Simulation summary

Compound, Space group, Case, Functional, Work function [eV], expt.
Ni3Pt2, -, "thin film exposing the (100) face, approximately 8 Å thick, {211} in cubic notation", DFT (LDA), 5.54, -
ε-TaN, "P-62m, #189", "(10-10)-oriented surface, slab thickness = 12.0 Å", DFT (PBEsol), 4.42, "TaN (phase not stated): work function 4.3 eV (film, approximate, gate metal)"
PtTe2, "P-3m1, #164", "(11-20)-oriented surface, slab thickness = 6.1 Å", DFT (PBE), 4.50, "PtTe2 (1T, P-3m1): work function 4.65 eV (single crystal, (001) face, ultraviolet photoelectron spectroscopy)"
NbHf2N3, "P-3m1, #164", "(10-10)-oriented surface, slab thickness = 5.5 Å", DFT (PBE), 4.11, -